ordered Sn0.5Ge0.5Se0.5Te0.5 (Pm) | rev-vdW-DF2 | shortest distance from Ge to its first shell of neighbours: 2.547 Å | longest distance from Ge to its first shell of neighbours: 2.803 Å
In3AlP4 (R3m), +2% biaxial strain in the (0001) plane | HSE | computed band gap: 1.7 eV [experimental value: In3AlP4 (alloy, P63mc): band gap 2.05 eV (nanostructure, 300 K, cathodoluminescence)]
Co5BiO12 (C2/m) | DFT-LDA | largest spin moment on one atom: 0.516 μB
LiSbBr4 (R-3m) | PET-MAD-S 1.6+D3(BJ) (machine-learned potential) | shear modulus (Hill average): 10.68 GPa | Young's modulus (Hill average): 28.90 GPa | elastic constant C11: 43.14 GPa | elastic constant C12: 20.39 GPa | elastic constant C13: 29.19 GPa | elastic constant C33: 59.98 GPa